Simulation summary

BaAgInF6 (space group P312) was studied in r2SCAN (remark: has imaginary modes; without LO-TO splitting), where its maximum zone-center phonon frequency (no LO-TO splitting) equals 489 cm⁻¹.
Within r2SCAN, Ba3Ho4O9 (space group R32) (remark: without LO-TO splitting) is found to have a maximum zone-center phonon frequency (no LO-TO splitting) of 679 cm⁻¹.
Within r2SCAN, KDy(CO3)2 (space group C2/c) (remark: without LO-TO splitting) is found to have a maximum zone-center phonon frequency (no LO-TO splitting) of 1533 cm⁻¹.
Tl4SiS4 (space group Cc) was studied in r2SCAN+rVV10 (remark: without LO-TO splitting), where its maximum zone-center phonon frequency (no LO-TO splitting) equals 509 cm⁻¹.
orthorhombic perovskite NaCoF3 was studied in r2SCAN+U (remark: without LO-TO splitting), where its maximum zone-center phonon frequency (no LO-TO splitting) equals 503 cm⁻¹.
BaZrO3 (space group I4/mcm) was studied in r2SCAN (remark: without LO-TO splitting), where its maximum zone-center phonon frequency (no LO-TO splitting) equals 799 cm⁻¹. Experimentally, BaZrO3 (cubic perovskite, Pm-3m) has a highest zone-centre phonon of 520 cm⁻¹ (ceramic, IR spectroscopy).
Ca3NiTiO6 (space group R-3c) was studied in r2SCAN+U (remark: without LO-TO splitting), where its maximum zone-center phonon frequency (no LO-TO splitting) equals 705 cm⁻¹.
Tl2CeSb2S6 (space group C2/m) was studied in r2SCAN+rVV10 (remark: has imaginary modes; without LO-TO splitting), where its maximum zone-center phonon frequency (no LO-TO splitting) equals 275 cm⁻¹.
Within r2SCAN+rVV10, beta-ThCl4 (remark: without LO-TO splitting) is found to have a maximum zone-center phonon frequency (no LO-TO splitting) of 320 cm⁻¹.
Within r2SCAN, Ba2PrSbO6 (space group R-3) (remark: without LO-TO splitting) is found to have a maximum zone-center phonon frequency (no LO-TO splitting) of 736 cm⁻¹.
CuSc5S8 (space group F-43m) was studied in r2SCAN (remark: without LO-TO splitting), where its maximum zone-center phonon frequency (no LO-TO splitting) equals 380 cm⁻¹.
SrPtGe3 (space group I4mm) was studied in r2SCAN (remark: without LO-TO splitting), where its maximum zone-center phonon frequency (no LO-TO splitting) equals 223 cm⁻¹.
BaTe3O7 (space group P2_1/c) was studied in r2SCAN (remark: without LO-TO splitting), where its maximum zone-center phonon frequency (no LO-TO splitting) equals 787 cm⁻¹.
Ba2LaSbO6 (space group Fm-3m) was studied in r2SCAN (remark: has imaginary modes; without LO-TO splitting), where its maximum zone-center phonon frequency (no LO-TO splitting) equals 750 cm⁻¹.
Within r2SCAN+U, 1:2 ordered perovskite Ba3NiNb2O9 (remark: without LO-TO splitting) is found to have a maximum zone-center phonon frequency (no LO-TO splitting) of 786 cm⁻¹.
Er2Ru2O7 (space group Fd-3m) was studied in r2SCAN (remark: without LO-TO splitting), where its maximum zone-center phonon frequency (no LO-TO splitting) equals 712 cm⁻¹.
Within r2SCAN, BaSrSnO4 (space group Cmcm) (remark: has imaginary modes; without LO-TO splitting) is found to have a maximum zone-center phonon frequency (no LO-TO splitting) of 752 cm⁻¹.
Within r2SCAN, Gd3BiO3 (space group C2/m) (remark: without LO-TO splitting) is found to have a maximum zone-center phonon frequency (no LO-TO splitting) of 511 cm⁻¹.
CdBeTe2 (space group Pna2_1) was studied in r2SCAN+rVV10 (remark: without LO-TO splitting), where its maximum zone-center phonon frequency (no LO-TO splitting) equals 456 cm⁻¹.
Ca2MgFeSi4O12 (space group C2) was studied in r2SCAN+U (remark: without LO-TO splitting), where its maximum zone-center phonon frequency (no LO-TO splitting) equals 1063 cm⁻¹.
Within r2SCAN+rVV10, Li2Sn(OH)6·2H2O (space group P2_1/c) (remark: without LO-TO splitting) is found to have a maximum zone-center phonon frequency (no LO-TO splitting) of 3544 cm⁻¹.
LiYb2Cl5 (space group C2/c) was studied in r2SCAN (remark: without LO-TO splitting), where its maximum zone-center phonon frequency (no LO-TO splitting) equals 323 cm⁻¹.
Ba6Te2Se3S (space group C2/m) was studied in r2SCAN+rVV10 (remark: without LO-TO splitting), where its maximum zone-center phonon frequency (no LO-TO splitting) equals 168 cm⁻¹.
LuCrO4 (space group I4_122) was studied in r2SCAN+U (remark: without LO-TO splitting), where its maximum zone-center phonon frequency (no LO-TO splitting) equals 901 cm⁻¹.
Within r2SCAN, BaIr2In9 (space group P6/mmm) (remark: without LO-TO splitting) is found to have a maximum zone-center phonon frequency (no LO-TO splitting) of 255 cm⁻¹.
Within r2SCAN+rVV10, Cs2Gd6N2Te7 (space group C2/m) (remark: without LO-TO splitting) is found to have a maximum zone-center phonon frequency (no LO-TO splitting) of 544 cm⁻¹.
K2CaZrSe4 (space group P2/m) was studied in r2SCAN+rVV10 (remark: without LO-TO splitting), where its maximum zone-center phonon frequency (no LO-TO splitting) equals 244 cm⁻¹.
Within r2SCAN, KNiIO6 (space group P312) (remark: without LO-TO splitting) is found to have a maximum zone-center phonon frequency (no LO-TO splitting) of 709 cm⁻¹.
CaPtIrO6 (space group P-31c) was studied in r2SCAN (remark: without LO-TO splitting), where its maximum zone-center phonon frequency (no LO-TO splitting) equals 687 cm⁻¹.
Tl3ScF6 (space group Fm-3m) was studied in r2SCAN (remark: has imaginary modes; without LO-TO splitting), where its maximum zone-center phonon frequency (no LO-TO splitting) equals 529 cm⁻¹.
MnInVF6 (space group C2) was studied in r2SCAN+U (remark: without LO-TO splitting), where its maximum zone-center phonon frequency (no LO-TO splitting) equals 505 cm⁻¹.
B2 MnNi (space group Pm-3m) was studied in r2SCAN (remark: without LO-TO splitting), where its maximum zone-center phonon frequency (no LO-TO splitting) equals 262 cm⁻¹.